Simulation summary

Compound & Symmetry & Case & Method & Remark & Result & measured \\
\hline
Mo₈NbTaW₂ & P-1, triclinic & biaxially strained by -1.2% in the (100) plane & DFT-r2SCAN & - & density of states within about 0.4 eV of the Fermi level 0.475 states/eV per atom; energy relative to the unstrained cell 6.401 meV/atom; mean in-plane stress, positive in tension -5.462 GPa & - \\
Pt3MoSe2Te6 & P3m1 & - & r²SCAN+rVV10 & - & density of states within about 0.4 eV of the Fermi level 0.453 states/eV per atom & - \\
C₂MoW & P-1, triclinic & - & LDA (VWN) & - & density of states within about 0.4 eV of the Fermi level 0.455 states/eV per atom & - \\
Hf2TaZr3N6 & R32 & - & DFT-PBEsol & - & density of states within about 0.4 eV of the Fermi level 0.295 states/eV per atom; shear modulus (Hill average) 164.5 GPa; Young's modulus (Hill average) 413.7 GPa; elastic constant C11 539.4 GPa; elastic constant C12 156.9 GPa; elastic constant C13 151.0 GPa & - \\
tetragonal BFe₂ & - & - & HSEsol & - & density of states within about 0.4 eV of the Fermi level 0.311 states/eV per atom; spin polarisation near the Fermi level -22.46 %; largest spin moment on one atom 2.825 μB & ordered moment 1.9 μB (tetragonal CuAl2-type, for Fe) \\
AlBi₂Ga₃Sb₂ & Fmm2, orthorhombic & - & DFT-r2SCAN & - & density of states within about 0.4 eV of the Fermi level 0.040 states/eV per atom; highest zone-centre vibration of the computed cell 296.4 cm⁻¹; energy of mixing from Ga2SbBi and Al2SbBi in the P-4m2 structure 3.681 meV/atom & - \\
SiZn₂ & Fm-3m, cubic & - & HISS & doubtful & density of states within about 0.4 eV of the Fermi level 0.145 states/eV per atom & - \\
MgInGa4O8 & F-43m & - & HSE12s & - & density of states within about 0.4 eV of the Fermi level 0.087 states/eV per atom & - \\
TaVIr2O8 & Immm & - & AM05 & - & density of states within about 0.4 eV of the Fermi level 0.415 states/eV per atom; spin polarisation near the Fermi level 30.09 %; largest spin moment on one atom 1.032 μB & - \\
AlPdRhZn & Imm2, orthorhombic & - & DFT-HSE06 & - & density of states within about 0.4 eV of the Fermi level 0.300 states/eV per atom & - \\
GaInNi₄Ti₆ & I4/mmm, tetragonal & - & SOGGA11 & - & density of states within about 0.4 eV of the Fermi level 1.233 states/eV per atom; energy of mixing from Ti3Ni2Ga and Ti3Ni2In in the P4/mmm structure 10.13 meV/atom & - \\
Au₂SnSr₂ & C2/m, monoclinic & - & rev-vdW-DF2 & - & density of states within about 0.4 eV of the Fermi level 0.357 states/eV per atom & - \\
BaP₂Ru₂ & Fmmm, orthorhombic & - & DFT-HSE06 & - & density of states within about 0.4 eV of the Fermi level 0.240 states/eV per atom & - \\
MoNbSi₈W₂ & Cmmm, orthorhombic & - & HISS & - & density of states within about 0.4 eV of the Fermi level 0.163 states/eV per atom & - \\
TiNiPd2 & F222 & - & DFT-PBEsol & doubtful: it relaxed to a cell whose proportions differ from the given one's by over 8% & density of states within about 0.4 eV of the Fermi level 0.784 states/eV per atom; highest zone-centre vibration of the computed cell 232.7 cm⁻¹; energy of mixing from TiPd3 and TiNi3 in the I4/mmm structure 32.53 meV/atom & - \\
Ge₂Pt & Fm-3m, cubic & - & DFT-r2SCAN & doubtful & density of states within about 0.4 eV of the Fermi level 0.348 states/eV per atom & - \\
AlB₃W₈ & P422, tetragonal & - & LAK & - & density of states within about 0.4 eV of the Fermi level 0.497 states/eV per atom & - \\
HfNb3Mo2N6 & P3m1 & - & DFT-r2SCAN & - & density of states within about 0.4 eV of the Fermi level 0.403 states/eV per atom & - \\
Rh₉Ta₂Zr & P-3m1, trigonal & - & DFT-PBEsol & - & density of states within about 0.4 eV of the Fermi level 0.682 states/eV per atom & - \\
Nb₃PtTa & Cmmm, orthorhombic & - & r²SCAN+D3(BJ) & - & density of states within about 0.4 eV of the Fermi level 0.989 states/eV per atom; energy of mixing from Ta4Pt and Nb4Pt in the Fmmm structure 2.002 meV/atom & - \\
Ag₄Sc & I4/m, tetragonal & - & DFT-PBEsol & - & density of states within about 0.4 eV of the Fermi level 0.331 states/eV per atom; highest zone-centre vibration of the computed cell 219.2 cm⁻¹ & - \\
In2Y6Ga3Si & I4mm & - & DFT-r2SCAN & - & density of states within about 0.4 eV of the Fermi level 0.622 states/eV per atom & - \\
Al₄Ga₂N₅P & P3m1, trigonal & - & mBEEF & - & density of states within about 0.4 eV of the Fermi level 0.036 states/eV per atom & - \\
CaRhSn & P4/nmm & - & DFT-HSE06 & - & density of states within about 0.4 eV of the Fermi level 0.474 states/eV per atom & - \\
Al₃BP₃Sb & Pmm2, orthorhombic & fixed Al₃BP₃As cell & r²SCAN+D3(BJ) & - & density of states within about 0.4 eV of the Fermi level 0.072 states/eV per atom & - \\
CdGa₃Li₂Sc₆ & Immm, orthorhombic & - & vdW-DF2 & - & density of states within about 0.4 eV of the Fermi level 0.824 states/eV per atom & - \\
HfNi₆Sc₃Zr₂ & C2/m, monoclinic & biaxially strained by -1% in the (001) plane & DFT-HSE06 & - & density of states within about 0.4 eV of the Fermi level 0.537 states/eV per atom; energy relative to the unstrained cell 1.637 meV/atom; mean in-plane stress, positive in tension -1.660 GPa & - \\
CoCuRu₂ & P4/mmm, tetragonal & - & r²SCAN+rVV10 & - & density of states within about 0.4 eV of the Fermi level 1.151 states/eV per atom; spin polarisation near the Fermi level 3.76 %; largest spin moment on one atom 1.406 μB & - \\
Ti2TaMoNb2C6 & C2 & - & DFT-PBEsol & doubtful: it relaxed to a cell whose proportions differ from the given one's by over 8% & density of states within about 0.4 eV of the Fermi level 0.342 states/eV per atom; shear modulus (Hill average) 217.4 GPa; Young's modulus (Hill average) 530.0 GPa; highest zone-centre vibration of the computed cell 716.5 cm⁻¹; energy of mixing from TiTaNbC3 and TiMoNbC3 in the Imm2 structure -2.467 meV/atom; Poisson's ratio (Hill average) 0.218 & - \\
O₈Ru₃Zr & Immm, orthorhombic & - & DFT-HSE06 & - & density of states within about 0.4 eV of the Fermi level 0.293 states/eV per atom & - \\
Al₃In₂La₃MgY₃ & Imm2, orthorhombic & - & optB88-vdW & - & density of states within about 0.4 eV of the Fermi level 0.640 states/eV per atom & - \\
D022 Al₃Ti & I4/mmm, tetragonal & - & r²SCAN-L & - & density of states within about 0.4 eV of the Fermi level 0.454 states/eV per atom & - \\